First-principles data

- Si5GeSb8 (Pm): MACE-MPA-0 (machine-learned potential) volume 32.5 Å³ per atom
- NbMoS3Se (P3m1), at 0.5 gigapascals: rev-vdW-DF2 density of states within about 0.2 eV of the Fermi level 0.469 states/eV per atom
- AlBP2 (P-4m2): HSE06 calculated band gap 1.32 eV
- L12 La3In (Pm-3m), +1% biaxial strain in the (110) plane: PBE (remark: without LO-TO splitting) highest zone-center phonon 101 cm⁻¹
- zinc-blende ZnO, -1.5% equibiaxial strain in (111): r²SCAN (remark: doubtful; without LO-TO splitting) highest zone-center phonon 414 cm⁻¹; vs lab value: unstrained ZnO (P63mc): highest zone-centre phonon = 551.7 cm⁻¹ (single crystal, 10 K, inelastic neutron scattering)
- TiNbCP (R3m): r²SCAN (remark: doubtful: it includes the strain energy of another functional's geometry) formation energy -0.88 eV per atom
- rutile hafnium(IV) oxide: PET-OMat-S (machine-learned potential) volume 12.7 Å³ per atom; vs lab value: HfO2 (P21/c): volume = 11.53 Å³/atom (diffraction)
- TiAgAl2 (Fm-3m): LDA (VWN) magnetic moment 0.00 μB per atom
- GaAl3PAs3 (R3m), -2% equibiaxial strain in (0001): PBE electron effective mass 0.33 electron masses
- copper aluminium ditelluride (P3m1), -2% equibiaxial strain in (0001): PET-OMAD-S (machine-learned potential) (remark: without LO-TO splitting) highest zone-center phonon 370 cm⁻¹
- Zr2Si4C3Ge3 (P3m1): PET-OMAD-S (machine-learned potential) formation energy 0.07 eV per atom
- IrCo (P63/mmc), +1.2% equibiaxial strain in (0001): PBE (remark: not the ground state) density of states within about 0.2 eV of the Fermi level 1.438 states/eV per atom, mean Fermi velocity 3.054 10⁵ m/s, spin polarisation near the Fermi level -16.91 %, largest spin moment on one atom 1.565 μB, energy relative to the unstrained cell 7.005 meV/atom, mean in-plane stress, positive in tension 7.043 GPa
- La2LuAlO6 (C2/m), [010] axis strained uniaxially by -1.2%: PBEsol electron effective mass 1.11 electron masses
- D022 VAl3 (I4/mmm): RPBE mean Fermi velocity 2.102 10⁵ m/s
- Li8TiO6 (P63cm): r²SCAN calculated smallest direct gap 4.812 eV
- BaPbZr2O6 (Pmm2), -1.5% equibiaxial strain in (010): PBE energy relative to the unstrained cell 6.001 meV/atom, mean in-plane stress, positive in tension -4.313 GPa
- IrPdSi2 (Pmn21), under biaxial strain of +3% in the (001) plane, other dimensions fixed: PBEsol density of states within about 0.2 eV of the Fermi level 0.190 states/eV per atom, energy relative to the unstrained cell 34.42 meV/atom, mean in-plane stress, positive in tension 12.17 GPa
- Mo2Re2S5Se3 (Pm), [010] axis strained uniaxially by +1.6%: PBE+D3(BJ) lattice constant a 5.506 Å, lattice constant b 3.202 Å, lattice constant c 12.27 Å, density 7.381 g/cm³, mean distance to the nearest neighbour 2.422 Å, shortest distance from Mo to its first shell of neighbours 2.384 Å
- TiSTe (P3m1): PBE+rVV10L calculated band gap 0.00 eV
- Ga3Al3NP5 (Cm): r²SCAN (remark: doubtful: it includes the strain energy of another functional's geometry) formation energy -0.56 eV per atom
- theta-dinickel silicide (P63/mmc): PBE density of states within about 0.2 eV of the Fermi level 0.578 states/eV per atom
- alpha-caesium chloride (Pm-3m): PBE0@PBE calculated band gap 7.43 eV; vs lab value: band gap = 8.2 eV
- rock-salt KBr (Fm-3m), at 4 GPa: r²SCAN electron effective mass 0.36 electron masses; vs lab value: KBr (Fm-3m) at ambient pressure: electron mass = 0.7 m_e (polaron mass, cyclotron resonance)
- SnSb2O6 (R3), ordered, space group R3, 80% unlike pairs: PBEsol0 (remark: doubtful: it includes the strain energy of another functional's geometry) energy relative to the R3 order with 50% unlike pairs -0.018 meV/atom